First-principles data

Task: estimate the r2SCAN result for La2CoAg in Amm2.
Answer: largest spin moment within a sphere 1.61 μB

Q: What does r2SCAN give for orthorhombic Sc5MgIn6 in Immm, orthorhombic?
A: The largest spin moment within a sphere is 0.42 μB.

Q: What does r2SCAN+U give for tetragonal RbBa2Ni2F11 in I4/mmm, tetragonal?
A: The largest spin moment within a sphere is 0.90 μB.

Q: What does r2SCAN give for tetragonal ZrCrPd14 in P4/mmm, tetragonal?
A: The largest spin moment within a sphere is 3.34 μB.

Task: estimate the r2SCAN result for cubic Ra2InRuO6 in Fm-3m, cubic.
Answer: largest spin moment within a sphere 1.56 μB

Q: What does r2SCAN+U+rVV10 give for monoclinic Li2Mn(SO4)2·2H2O in P21/c, monoclinic?
A: The largest spin moment within a sphere is 4.28 μB and the best other order less best altermagnet is -1.8 meV per magnetic atom.

Task: estimate the r2SCAN result for tetragonal K2PdF5 in P4/mmm, tetragonal.
Answer: largest spin moment within a sphere 0.41 μB

Task: estimate the r2SCAN+rVV10 result for triclinic C14H11GdN2O11 in P-1, triclinic.
Answer: largest spin moment within a sphere 6.90 μB

Q: What does r2SCAN give for monoclinic VCoAs in P21/m, monoclinic?
A: The largest spin moment within a sphere is 1.74 μB.

Task: estimate the r2SCAN result for VCr4Ga in C2/m.
Answer: largest spin moment within a sphere 2.53 μB

Q: What does r2SCAN give for CrON in C2/m?
A: The largest spin moment within a sphere is 1.70 μB.

Q: What does r2SCAN give for monoclinic Cr3Al8 in C2/m, monoclinic?
A: The largest spin moment within a sphere is 2.89 μB.

Q: What does r2SCAN+U give for monoclinic Co(VO)2(PO4)2 in P21/c, monoclinic?
A: The largest spin moment within a sphere is 2.60 μB and the best other order less best altermagnet is -5.6 meV per magnetic atom.

Q: What does r2SCAN+U+rVV10 give for monoclinic RbTlFe2I8 in C2/m, monoclinic?
A: The largest spin moment within a sphere is 3.82 μB.

Task: estimate the r2SCAN+U result for monoclinic Rb2PuBr4Cl2 in C2/m, monoclinic.
Answer: largest spin moment within a sphere 3.91 μB

Task: estimate the r2SCAN+rVV10 result for tetragonal LaCmO2Br2 in P4mm, tetragonal.
Answer: largest spin moment within a sphere 6.38 μB

Task: estimate the r2SCAN result for triclinic Cu2V2O7 in P-1, triclinic.
Answer: largest spin moment within a sphere 0.66 μB
As measured, Cu2V2O7 (Fdd2) has an ordered moment of 0.84 μB (for Cu, 5 K, neutron powder diffraction).

Q: What does r2SCAN+U give for Mn2NbV3(PO4)6 in P1?
A: The largest spin moment within a sphere is 4.33 μB.

Task: estimate the r2SCAN+U result for CoRuO4 in P21/c.
Answer: largest spin moment within a sphere 2.83 μB and best other order less best altermagnet -13 meV per magnetic atom

Task: estimate the r2SCAN result for CeRhSi in Pnma.
Answer: largest spin moment within a sphere 0.75 μB and best other order less best altermagnet -8.7 meV per magnetic atom

Task: estimate the r2SCAN+rVV10 result for Fe2Ga2S5 in P-3m1.
Answer: largest spin moment within a sphere 3.35 μB

Task: estimate the r2SCAN result for orthorhombic Cr2IrB2 in Cmcm, orthorhombic.
Answer: largest spin moment within a sphere 2.25 μB and best other order less best altermagnet -105 meV per magnetic atom

Task: estimate the r2SCAN+U+rVV10 result for monoclinic Na2Mn2(C2O4)3·2H2O in P21/c, monoclinic.
Answer: largest spin moment within a sphere 4.24 μB and best other order less best altermagnet -3.7 meV per magnetic atom

Task: estimate the r2SCAN result for rhombohedral NaBa3RuO6 in R-3c, rhombohedral.
Answer: largest spin moment within a sphere 1.59 μB, mean spin splitting in the top 1 eV of filled states 0.006 eV, mean spin splitting in the bottom 1 eV of empty states 0.003 eV and best other order less best altermagnet 5.0 meV per magnetic atom

Task: estimate the r2SCAN result for RhRuO4 in I41md.
Answer: largest spin moment within a sphere 0.60 μB, mean spin splitting in the top 1 eV of filled states 0.112 eV, mean spin splitting in the bottom 1 eV of empty states 0.14 eV, largest spin polarisation of a current 41 % and best other order less best altermagnet 10 meV per magnetic atom

Task: estimate the r2SCAN result for monoclinic Ti4Nb2In3 in C2/m, monoclinic.
Answer: largest spin moment within a sphere 0.96 μB

Task: estimate the r2SCAN+U result for orthorhombic MgFeAlO4 in Imma, orthorhombic.
Answer: largest spin moment within a sphere 3.81 μB

Q: What does r2SCAN+U give for orthorhombic LaMo2F11 in Ibam, orthorhombic?
A: The largest spin moment within a sphere is 1.14 μB and the best other order less best altermagnet is -6.8 meV per magnetic atom.

Q: What does r2SCAN+U give for monoclinic Cs2MnP4O12 in P21/c, monoclinic?
A: The largest spin moment within a sphere is 4.32 μB and the best other order less best altermagnet is -1.0 meV per magnetic atom.

Task: estimate the r2SCAN result for tetragonal MnPdZn2 in I4/mmm, tetragonal.
Answer: largest spin moment within a sphere 4.00 μB

Q: What does r2SCAN give for tetragonal LaY2Ga in P4/mmm, tetragonal?
A: The largest spin moment within a sphere is 0.35 μB.

Q: What does r2SCAN+U give for BaSrMn2O5 in P4/mmm?
A: The largest spin moment within a sphere is 3.18 μB.